Formula & Symmetry & Method & Average volume per atom [Å³/atom] & observed \\
\hline
Sn$_{2}$LiCl$_{5}$ & P1, no. 1 & PBEsol & 26.9 & - \\
aluminum & P-62m, no. 189 & mBEEF & 16.5 & Al (Fm-3m): volume = 16.60 Å³/atom (diffraction) \\